Crystal; Symmetry; System; Functional; Result; experiment
MgIr₂P₂; I4/mmm; -; DFT (r2SCAN); "mass per unit volume 10.45 g/cm3; cohesive energy Ec 5.06 eV atom⁻¹; electronic DOS g(EF) 0.364 per eV per atom"; -
W₂NiRu (212) surface; P4/mmm; non-spin-polarized; DFT (r2SCAN); surface formation energy 3.2 J/m2; -
Li₂Sr₃(O₂)₄; C2/m; -; hybrid DFT (HSE06); theoretical electronic band gap 5.0 eV; -
ordered Sn₀.₁Ge₀.₉; P2₁; -; DFT (r2SCAN); theoretical electronic band gap 0.0 eV; Sn0.1Ge0.9 (alloy, Fd-3m): smallest direct gap 0.53 eV (film, 59 nm, 82 K, photovoltage spectroscopy)
CsBa₂Mo₂ReO₁₂; C2/c; -; DFT (r2SCAN); "mass per unit volume 5.01 g/cm3; energy relative to the most stable decomposition products 16 meV per atom; cohesive energy Ec 5.71 eV atom⁻¹"; -
Cd₂(SH)SBr (001) surface; P2₁/m; -; HSE06, as a correction to r2SCAN+rVV10; "IP (HSE06, most stable facet) 7.53 eV; electron affinity χ calculated with HSE06 4.58 eV"; -
Bi₂Sn₂Se₅; P2₁/m; -; r2SCAN+rVV10; "shear modulus μ 16 GPa; modulus of elasticity 42 GPa"; -
Na₂Cd; P6₃/mmc; -; hybrid DFT (HSE06); theoretical electronic band gap 0.0 eV; -
Ti6Sn4W3MoO32; P1; -; r2SCAN+rVV10; enthalpy of formation -2.6 eV atom⁻¹; -
Bi2Ge2S5; P-3m1; -; vdW-DF3-opt2; "E_exf 19.2 meV/Å²; isolated-layer ionization energy IE (work function if metallic) 6.06 eV; net sheet magnetisation of a free-standing layer 0 μB per nm²; theoretical minimum vertical gap of the isolated monolayer minus its band gap 0.11 eV; theoretical band gap shift of the free-standing single layer relative to the bulk 0.21 eV"; -
ZrRhSb; Pnma; (210) surface; DFT (r2SCAN); vacuum work function 4.2 eV; -
Rb₂BeSiTe₂Se₂; C2/c; -; DFT (PBEsol); "mass per unit volume 4.03 g/cm3; energy relative to the most stable decomposition products 23 meV per atom"; -
LiBa₄BiTe₃; Pbcm; -; hybrid DFT (HSE06); "theoretical smallest direct band-gap energy Eg,dir 1.64 eV; theoretical Eg (with SOC) 1.18 eV"; -
Ba₄Pt₂Bi; I4̄2d; -; r2SCAN+rVV10; enthalpy of formation -0.8 eV atom⁻¹; -
Ta₃CdP₂S₂; R3̄m; -; DFT (r2SCAN); net magnetic moment μ 0.0 μ_B/atom; -
K₂LiYH₆; Fm3̄m; -; DFT (r2SCAN); "mass per unit volume 1.92 g/cm3; cohesive energy Ec 2.51 eV atom⁻¹"; -
MgAl₂SiO₆; R3; -; r2SCAN+rVV10; enthalpy of formation -3.2 eV atom⁻¹; -
GaCrMo₂O₈; Cmm2; -; r2SCAN+U; "largest atomic magnetic moment 2.42 Bohr magnetons; volume magnetization μ0M 0.46 T; lowest energy among non-FM spin configurations, referenced to FM 6 meV per magnetic atom"; -
NbV₃Re₄ (114) surface; I4/mmm; -; DFT (r2SCAN); surface formation energy 3.3 J/m2; -
holmium digermanate; P4₁2₁2; -; DFT (r2SCAN); mean atomic volume 13 Å³ per atom; -
TlAs (0001) surface; P3̄m1; -; RPBE; "CO adsorption energy using the revised PBE functional of Hammer, Hansen and Nørskov -0.01 eV; COOH adsorption energy using the revised PBE functional of Hammer, Hansen and Nørskov 0.85 eV; difference in adsorption energies ΔΔE_ads(CO − COOH) at the RPBE level -0.87 eV"; -
Sr2GaRuO6; I4/m; -; DFT (r2SCAN); "O₂ evolution overvoltage 0.71 V; ΔG_O* − ΔG_OH* 1.03 eV; OH adsorption free energy 0.40 eV; unsigned offset of the step free energy ΔG(OH → O) from 1.6 eV 0.57 eV"; -
copper sesquioxide; Fdd2; -; r2SCAN+U+rVV10; "shear modulus μ 56 GPa; modulus of elasticity 147 GPa"; -
Mg₄Rh₆CuAs₆; Im3̄m; -; DFT (r2SCAN); mean atomic volume 16 Å³ per atom; -